[r²SCAN] BiGaO3 [No. 54], (010) plane strained biaxially by +1.5%: strain-induced change in total energy = 2.344 meV per atom, average in-plane stress (σ_xx + σ_yy)/2 (tensile > 0) = 1.759 GPa
[HSE] LaRhF6 [No. 148]: theoretical E_g = 4.52 eV
[HSE] WRu3 [I4/mmm]: heat of formation = 0.01 eV/atom
[PET-OMAD-S (machine-learned potential)] In2Ga5As7 [No. 119]: V/N = 24.2 Å³/atom
[RPA@r2SCAN] ordered TiSi0.5Ge0.5 [No. 6]: formation energy referenced to the Cmcm phases of TiSi and TiGe = 8.872 meV per atom
[CHGNet 0.3.0 (machine-learned potential)] Fe3Ge [No. 225]: V/N = 11.8 Å³/atom [experimental value: Fe3Ge (P63/mmc): volume 12.21 Å³/atom (diffraction)]
[MACE-MPA-0 (machine-learned potential)] ZrNbRuC [No. 186]: heat of formation = -0.41 eV/atom
[RPA@r2SCAN] MgAu2ZnGa [P3m1]: heat of formation = -0.33 eV/atom